{"formula": "TlBiTe2", "sg": "R-3m", "xc": "PW91", "volume [Å³ per atom]": 36}
{"formula": "RbNbF3", "sg": "Pm-3m", "case": "at 12 GPa", "xc": "DFT-PBE", "volume [Å³ per atom]": 15}
{"formula": "cubic perovskite PbSnO3", "sg": "Pm-3m", "case": "at 5 gigapascals", "experiment": "PbSnO3 (Fd-3m) at ambient pressure: volume 15.39 Å³/atom (diffraction)", "xc": "DFT-PBE", "volume [Å³ per atom]": 14}
{"formula": "ScGaAl2N4", "sg": "P3m1", "xc": "rSCAN", "volume [Å³ per atom]": 12}